Simulation summary

Calculations on HfPt2Se6 in C2/m with DFT (PBE) yield a computed band gap of 0.2 eV.
With DFT (PBE), we obtain for rutile-type VF2 a formation energy of -2.5 eV/atom.
Calculations on FeSi-type RuSi (0 0 1) in P213 (9.5 Å film) with MACE-MPA-0 (machine-learned potential) yield a surface energy of 2.0 J/m2.
With PET-OMat-S (machine-learned potential), we obtain for Pt8SiGe3 in I4/mmm a shear modulus (Hill average) of 55.69 GPa, a Young's modulus (Hill average) of 151.4 GPa, an elastic constant C11 of 335.8 GPa, an elastic constant C12 of 98.03 GPa, an elastic constant C13 of 135.9 GPa and an elastic constant C33 of 222.6 GPa.
With DFT (PBE), we obtain for C1 Si3 (11-20) in R3m (5.1 Å film) a density of states within about 0.2 eV of the Fermi level of 0.385 states/eV per atom.
Calculations on a Zr_Ta center (site 2 of 2) in C5 Hf2 Nb1 Ta2 in Cm (1 in 6) with PET-OMAD-S (machine-learned potential) yield a substitution energy of -0.6 eV.
Calculations on a neutral S vacancy in a sheet of Ge2SSe (36-atom cell, from the pure elements) with PET-OMat-S (machine-learned potential) (remark: doubtful: it relaxed to a cell whose proportions differ from the given one's by over 8%) yield a formation energy of 2.1 eV.
With DFT (r2SCAN), we obtain for ordered W0.5Mo0.5Si2 (0 1 0) in P21/m (4.6 Å film) a work function of 4.4 eV.
Calculations on rutile-type SiO2 (0 0 1) (5.4 Å film) with DFT (PBE) yield an ionization energy of 8.0 eV. Measurements on SiO2 (amorphous) find an ionisation energy of 9.4 eV.
With DFT-LDA, we obtain for Mo substituting for Nb (site 2 of 2) in NbSiC2 in P3m1 (1 in 8) a density of states within about 0.4 eV of the Fermi level of 0.325 states/eV per atom.
With DFT (PBE), we obtain for rock-salt HfN (0 0 1) in Fm-3m (11.3 Å film) a surface energy of 1.4 J/m2.
Calculations on BiCrO3 in R32 with LAK yield a largest spin moment on one atom of 2.900 μB. Experimentally, BiCrO3 (monoclinic distorted perovskite, C2/c) has an ordered moment of 2.55 μB (powder, for Cr, neutron diffraction).